* SrMoO₄ (No. 125): r²SCAN+rVV10 volume 14.3 A^3/atom [expt.: SrMoO4 (I41/a): volume 14.64 Å³/atom (298 K, diffraction)]